[DFT (LDA)] Se6TiW2 (R-3, no. 148) (remark: without LO-TO splitting): maximum zone-center phonon frequency (no LO-TO splitting) = 332 1/cm
[hybrid DFT (HSE06)] O2SnZn (P4/nmm, no. 129): theoretical minimum vertical band gap = 2.111 eV
[DFT-PBEsol] Co2Pd3Si10 (I4/mmm, no. 139): theoretical bandgap = 0.00 eV
[PBE0] cubic GeS (Fm-3m, no. 225) (remark: doubtful: the step to a band edge, which was taken from another method's bands, may not hold here): theoretical bandgap = 0.44 eV [measured: GeS (Pnma): band gap 1.8 eV (300 K)]
[DFT (LDA)] AgBrIK (R3m, no. 160), at 1.5 GPa: theoretical bandgap = 2.19 eV
[DFT (r2SCAN)] Hf2O8TaY (I-4, no. 82): D_calc = 9.076 g cm⁻³, mean NN distance = 1.997 Å, a-axis lattice constant = 5.132 Å, c-axis length = 10.49 Å, mean bond length between the Y site and its 8 nearest neighbours = 2.324 Å
[SevenNet-0 (machine-learned potential)] SeTeZr, nanosheet, -3% biaxial strain in its plane: E_strained − E_unstrained = 10.70 meV/atom, average in-plane stress (tensile positive) = -1.365 N/m
[DFT (r2SCAN)] N2OTiZr (Cc, no. 9), -1% biaxial strain in the (001) plane: mh* (harmonic average over directions) = 1.561 m_e
[PW91] GaAlAsSb (Pmm2) (remark: doubtful: the gap is so narrow that the bands may be crossed or inverted): theoretical bandgap = 0.14 eV
[DFT (LDA)] CsF4Sc (I-4m2, no. 119): theoretical minimum vertical band gap = 6.538 eV
[MACE-MPA-0 (machine-learned potential)] AsGa2N (R3m, no. 160): total energy with respect to the Pmn21 structure = 57.54 meV/atom
[DFT (LDA)] CdGa5 (P-6m2, no. 187): cell volume per atom = 17.9 A^3/atom
[DFT (r2SCAN)] Al2As3In4Sb3 (C2, no. 5): cell volume per atom = 29.6 A^3/atom
[EAM (force field)] fluorite-type Al2Cu (Fm-3m), -1% biaxial strain in the (001) plane: cell volume per atom = 15.0 A^3/atom [measured: unstrained Al2Cu (I4/mcm): volume 14.96 Å³/atom (diffraction)]
[DFT-PBE] Ba2SbNbO6 (Amm2): theoretical bandgap = 0.60 eV
[DFT-PBE] ZrHfMn (Imma): electronic density of states near the Fermi level (within about 0.2 eV) = 0.956 states/eV per atom
[PW91] GeMoSiZr (Pmm2, no. 25), on the lattice of ZrTiSiGe: theoretical bandgap = 0.00 eV
[DFT (LDA)] Ga2N3Y (P3m1, no. 156): formation energy = -0.98 eV/atom
[MACE-MPA-0 (machine-learned potential)] Al3O6Y (Pm, no. 6): formation energy = -3.15 eV/atom
[DFT-PBEsol] LiCuIn2Se4 (I-4), -1% biaxial strain in the (001) plane: cell volume per atom = 24.7 A^3/atom
[LAK] C2GeSi (R3m, no. 160), on the lattice of SnSiC2: theoretical minimum vertical band gap = 3.228 eV
[DFT-PBE] C2GeTa (P63mc, no. 186): D_calc = 8.574 g cm⁻³, mean NN distance = 2.043 Å, a-axis lattice constant = 3.301 Å, c-axis length = 11.39 Å, mean bond length between the Ge site and its 4 nearest neighbours = 2.033 Å
[DFT-PBEsol] N3Nb2Ta (Amm2, no. 38), -1.5% uniaxial strain along [100]: longest N bond length in the first coordination shell = 2.222 Å, mean strain normal to the load axis = 0.278 %
[DFT-PBEsol] Sb2WO6 (Aea2), +2% biaxial strain in the (010) plane: mh* (harmonic average over directions) = 2.073 m_e, E_strained − E_unstrained = 2.766 meV/atom, average in-plane stress (tensile positive) = 1.491 GPa
[DFT-PBEsol] Br6Cu2Mn, nanosheet, on the lattice of Cu2ReBr6: CBM depth below vacuum = 5.68 eV
[DFT-PBE] MoNbS6V2 (R3, no. 146), +1% biaxial strain in the (0001) plane: theoretical bandgap = 0.00 eV
[PET-OMat-S (machine-learned potential)] AsTa (I41md, no. 109), +1.6% biaxial strain in the (001) plane: wavenumber of the lowest-lying optical phonon at the Brillouin zone centre (negative if imaginary) = 120.5 1/cm
[DFT-PBEsol] NbO4V (I41md, no. 109), spins ferromagnetic: cell volume per atom = 10.8 A^3/atom
[DFT-PBEsol] defect chalcopyrite CdIn2Te4, +1.6% uniaxial strain along [001] (remark: doubtful): total (electronic + ionic) dielectric constant = 13.6
[SevenNet-0 (machine-learned potential)] Co2FeMg (Fm-3m, no. 225) (remark: without LO-TO splitting): maximum zone-center phonon frequency (no LO-TO splitting) = 352 1/cm
[DFT (r2SCAN)] FeNiPdPt (P4/mmm, no. 123): magnetic moment per atom = 1.20 μ_B/atom
[DFT-PBE] AgCCd2Cl (P4/mmm, no. 123): cell volume per atom = 18.9 A^3/atom